First-principles data

We ran DFT-r2SCAN on PdIn2 (space group Fm-3m) and found that its unit-cell parameter a is 6.395 Å, its mass density is 8.535 g/cm^3, its average nearest-neighbor distance is 2.769 Å and its avg. distance from Pd to its 8 NNs is 2.769 Å.

When BiGaO3 (space group Cm) (+2% biaxial strain in the (001) plane) is calculated with DFT-HSE06, the unit-cell parameter a is 5.369 Å, the b lattice parameter is 5.336 Å, the c-axis lattice parameter is 4.715 Å, the mass density is 8.049 g/cm^3, the average nearest-neighbor distance is 1.949 Å and the minimum first-shell distance around Ga is 1.825 Å.

We ran DFT-r2SCAN on ZrMoZn4 (space group F-43m) (+1% biaxial strain in the (111) plane) and found that its unit-cell parameter a is 7.136 Å, its mass density is 8.205 g/cm^3, its average nearest-neighbor distance is 2.644 Å, its minimum first-shell distance around Zn is 2.495 Å, its maximum first-shell bond length around zinc is 2.554 Å and its strain along the (111) plane normal is -0.653 %.

We ran DFT-r2SCAN on ScZnAlO4 (space group R3m) (-2.4% uniaxial strain along [0001]) and found that its unit-cell parameter a is 3.247 Å, its c-axis lattice parameter is 24.70 Å, its mass density is 4.447 g/cm^3, its average nearest-neighbor distance is 1.910 Å, its minimum first-shell distance around Al is 1.832 Å and its maximum first-shell bond length around aluminum is 1.875 Å.

We ran DFT-r2SCAN on SnSi3 (space group P-4m2) (at 0.5 GPa) and found that its unit-cell parameter a is 4.025 Å, its c-axis lattice parameter is 5.739 Å, its mass density is 3.625 g/cm^3, its average nearest-neighbor distance is 2.433 Å, its minimum first-shell distance around Sn is 2.557 Å and its maximum first-shell bond length around tin is 2.557 Å.

When PtNO2F6 (space group Cmmm) (at 3 GPa) is calculated with r2SCAN+D3(BJ) (remark: doubtful: two programs disagree under rVV10), the unit-cell parameter a is 6.305 Å and the ΔV/V is -9.023 %.

When TaRuCu (space group I4mm) is calculated with DFT-r2SCAN, the unit-cell parameter a is 3.235 Å, the c-axis lattice parameter is 8.296 Å, the mass density is 13.22 g/cm^3 and the average nearest-neighbor distance is 2.661 Å.

We ran DFT-PBEsol on GaAlN2 (space group R3m) (+1.2% biaxial strain in the (0001) plane) and found that its unit-cell parameter a is 3.177 Å, its c-axis lattice parameter is 30.61 Å, its mass density is 4.643 g/cm^3, its average nearest-neighbor distance is 1.919 Å, its minimum first-shell distance around Ga is 1.947 Å and its maximum first-shell bond length around gallium is 1.962 Å.

When NiCuAl2 (space group P-6m2) is calculated with DFT-r2SCAN, the unit-cell parameter a is 2.738 Å, the c-axis lattice parameter is 7.838 Å, the mass density is 5.748 g/cm^3 and the average nearest-neighbor distance is 2.484 Å.

We ran DFT-r2SCAN on Ge13C (space group I-4m2) and found that its unit-cell parameter a is 3.905 Å, its c-axis lattice parameter is 38.76 Å, its mass density is 5.372 g/cm^3 and its average nearest-neighbor distance is 2.380 Å.

When Hf2ZrS3Se3 (space group P3m1) (at 0.5 GPa) is calculated with HSE06+D3, the unit-cell parameter a is 3.680 Å, the c-axis lattice parameter is 18.24 Å, the mass density is 6.066 g/cm^3, the average nearest-neighbor distance is 2.593 Å, the minimum first-shell distance around Hf is 2.545 Å and the maximum first-shell bond length around hafnium is 2.646 Å.

We ran DFT-HSE06 on Cs2Na2SeTe (space group P4mm) and found that its unit-cell parameter a is 5.157 Å, its c-axis lattice parameter is 8.406 Å, its mass density is 3.851 g/cm^3 and its average nearest-neighbor distance is 3.283 Å.

When CaSc2In3 (space group P2/m) is calculated with DFT-r2SCAN, the unit-cell parameter a is 4.273 Å, the b lattice parameter is 4.711 Å, the c-axis lattice parameter is 7.542 Å, the mass density is 5.412 g/cm^3, the average nearest-neighbor distance is 3.124 Å and the avg. distance from Ca to its 12 NNs is 3.283 Å.

Experimentally, WP2 (alpha, monoclinic OsGe2-type, C2/m) has a = 8.49, b = 3.162, c = 7.456 Å (single crystal, single-crystal X-ray diffraction, on the paper's own axes). Experimentally, unstrained WP2 (α, C2/m) has a density of 9.3 g/cm³. When monoclinic tungsten diphosphide (-3% biaxial strain in the (100) plane) is calculated with DFT-r2SCAN, the unit-cell parameter a is 8.532 Å, the b lattice parameter is 3.094 Å, the c-axis lattice parameter is 7.251 Å, the mass density is 9.657 g/cm^3, the average nearest-neighbor distance is 2.367 Å and the minimum first-shell distance around P is 2.185 Å.

We ran DFT-r2SCAN on Ge3Si6C (space group Cm) and found that its unit-cell parameter a is 12.47 Å, its b lattice parameter is 3.756 Å, its c-axis lattice parameter is 9.222 Å, its mass density is 3.520 g/cm^3, its average nearest-neighbor distance is 2.219 Å and its lattice angle β of the conventional cell is 119.5 deg.

We ran DFT-r2SCAN on In6GaP3As4 (space group R3m) and found that its unit-cell parameter a is 4.213 Å, its c-axis lattice parameter is 72.35 Å, its mass density is 5.156 g/cm^3 and its average nearest-neighbor distance is 2.550 Å.